{"formula": "tetragonal AgGaMg2S4", "sg": "I-42m", "xc": "HSE", "V/N [Å3/atom]": 22.2}
{"formula": "tetragonal Ge7Sn", "sg": "I-42m", "xc": "PET-OMat-S (machine-learned potential)", "E_f [eV atom⁻¹]": 0.02}
{"formula": "wurtzite InP", "sg": "P63mc", "case": "+3% shear strain between [11-20] and [0001]", "xc": "GFN1-xTB (tight binding)", "lowest optical phonon frequency at Γ (imaginary shown as negative) [cm⁻¹]": 45.96}
{"formula": "HfMoS3Te", "sg": "P3m1", "xc": "rVV10", "elastic stiffness c33 [GPa]": 48.52, "elastic stiffness c44 [GPa]": 9.54, "isotropic Poisson ratio (VRH)": 0.252}
{"formula": "rhombohedral CsH2Rb", "sg": "R3m", "xc": "HSE", "theoretical minimum direct band gap [eV]": 3.601, "hole effective mass (harmonic mean over directions) [m₀]": 0.855, "G_Hill [GPa]": 6.93, "Hill-averaged Young's modulus [GPa]": 17.10, "elastic stiffness c11 [GPa]": 20.20, "elastic stiffness c12 [GPa]": 7.07}
{"formula": "trigonal Se3SnTeZr", "sg": "P3m1", "xc": "DFT-LDA", "DOS within ~0.2 eV of EF [states/eV per atom]": 0.266}
{"formula": "tetragonal AgCdPtZn", "sg": "P4mm", "xc": "AM05", "remark": "doubtful", "mean magnitude of the group velocity on the Fermi surface [10⁵ m/s]": 8.322}
{"formula": "tetragonal CuFr5O2Se", "sg": "P4/mmm", "xc": "r²SCAN", "density [g/cm³]": 6.145, "average nearest-neighbour interatomic distance [Å]": 2.723, "a [Å]": 6.032, "c-axis lattice parameter [Å]": 9.578, "average Se-site bond length (12 nearest neighbors) [Å]": 4.058}
{"formula": "orthorhombic SnV", "sg": "Cmmm", "xc": "HSE", "V/N [Å3/atom]": 19.4}
{"formula": "RbAg3Te2", "sg": "P-3m1", "case": "-0.8% biaxial strain in the (0001) plane", "xc": "r²SCAN", "remark": "without LO-TO splitting", "maximum zone-center phonon frequency (no LO-TO splitting) [cm⁻¹]": 225}
{"formula": "tetragonal LiNaSc2Te4", "sg": "I-4", "xc": "HSE", "lowest optical phonon frequency at Γ (imaginary shown as negative) [cm⁻¹]": 40.80}
{"formula": "tetragonal InN2Sc", "sg": "I41/amd", "case": "+0.75% biaxial strain in the (001) plane", "xc": "PET-MAD-S 1.6+D3(BJ) (machine-learned potential)", "elastic strain energy [meV per atom]": 1.411, "mean biaxial stress (tension positive) [GPa]": 2.498}
{"formula": "full-Heusler AlCo2Mn", "xc": "TPSS", "remark": "doubtful: the average over energy may be far from the value at the Fermi level itself, and can even change the other way", "DOS within ~0.2 eV of EF [states/eV per atom]": 0.506}
{"formula": "cubic Co2FeGa", "sg": "Fm-3m", "case": "+0.75% uniaxial strain along [111]", "xc": "r²SCAN", "remark": "without LO-TO splitting", "maximum zone-center phonon frequency (no LO-TO splitting) [cm⁻¹]": 268}
{"formula": "orthorhombic Cd3PbSeTe3", "sg": "Pmm2", "xc": "r²SCAN", "a [Å]": 4.705, "cell length b [Å]": 9.236, "c-axis lattice parameter [Å]": 6.703, "density [g/cm³]": 5.736, "average nearest-neighbour interatomic distance [Å]": 2.791}
{"formula": "rhombohedral F6NiRh", "sg": "R-3", "case": "+2.4% biaxial strain in the (0001) plane", "xc": "DFT-LDA", "DOS within ~0.2 eV of EF [states/eV per atom]": 0.828, "spin polarization near the Fermi level [%]": -52.86, "maximum spin magnetic moment on a single atom [μ_B]": 1.675}
{"formula": "monoclinic Al2PSb", "sg": "C2/m", "case": "on the lattice of Ga2PSb", "xc": "DFT-LDA", "theoretical band-gap energy [eV]": 0.00}
{"formula": "Y2Au2Ga", "sg": "Cmmm", "xc": "HSE", "lowest optical phonon frequency at Γ (imaginary shown as negative) [cm⁻¹]": 68.85}
{"formula": "GeNi3Si2", "sg": "P4mm", "xc": "GGA-PBEsol", "Drude ħω_p (rms average over x, y and z) [eV]": 4.938, "ωp (basal plane) [eV]": 5.081, "intraband plasma frequency ωp (E ∥ c) [eV]": 4.640, "ρ × λ (directional average) [10⁻¹⁶ Ω m²]": 9.674, "(ρλ)_ab [10⁻¹⁶ Ω m²]": 8.953, "ρλ along the c-axis [10⁻¹⁶ Ω m²]": 11.53}
{"formula": "Sr2Cd4AlInSi2", "sg": "C2", "case": "on the lattice of Sr2Zn4AlInSi2", "xc": "GGA-PBEsol", "lowest optical phonon frequency at Γ (imaginary shown as negative) [cm⁻¹]": 55.84}
{"formula": "wurtzite AsGa", "case": "-0.5% biaxial strain in the (11-20) plane", "xc": "r²SCAN", "strain component in the direction normal to (11-20) [%]": 0.276}
{"formula": "tetragonal O4SiZr", "sg": "I41/amd", "xc": "GGA-PBEsol", "static relative permittivity": 12.7, "measured": "static permittivity 12 (tetragonal)"}
{"formula": "orthorhombic AgAl2Co4Cu", "sg": "Cmmm", "case": "+3% biaxial strain in the (001) plane", "xc": "r²SCAN", "remark": "doubtful: two programs disagree under PBEsol", "cell length b [Å]": 7.409}
{"formula": "cubic CuInSc", "sg": "F-43m", "xc": "SevenNet-l3i5 (machine-learned potential)", "lowest optical phonon frequency at Γ (imaginary shown as negative) [cm⁻¹]": 121.5}
{"formula": "triclinic AuIn2LuO6", "sg": "P-1", "xc": "optB88-vdW", "V/N [Å3/atom]": 13.1}
{"formula": "rhombohedral Ge4Ni2Pd", "sg": "R-3m", "xc": "BEEF-vdW", "V/N [Å3/atom]": 16.1}
{"formula": "tetragonal Ge2MoRu3", "sg": "P4/mmm", "xc": "DFT-LDA", "lowest optical phonon frequency at Γ (imaginary shown as negative) [cm⁻¹]": 102.0}
{"formula": "tetragonal Mn2Pb2Y", "sg": "I4/mmm", "xc": "r²SCAN", "remark": "not the ground state; without LO-TO splitting", "maximum zone-center phonon frequency (no LO-TO splitting) [cm⁻¹]": 184}
{"formula": "Sc2InAlN4", "sg": "P2/m", "xc": "HSE", "theoretical band-gap energy [eV]": 2.60}
{"formula": "Ta4WRe", "sg": "P4/mmm", "xc": "HSE", "DOS within ~0.2 eV of EF [states/eV per atom]": 0.544}
{"formula": "orthorhombic O2Sn", "sg": "Ima2", "xc": "r²SCAN", "remark": "without LO-TO splitting", "maximum zone-center phonon frequency (no LO-TO splitting) [cm⁻¹]": 879, "measured": "O2Sn (rutile, P42/mnm): highest zone-centre phonon 779.2 cm⁻¹ (powder, Raman)"}
{"formula": "monoclinic Ga2InSeTe2", "sg": "Cm", "xc": "rVV10", "V/N [Å3/atom]": 31.6}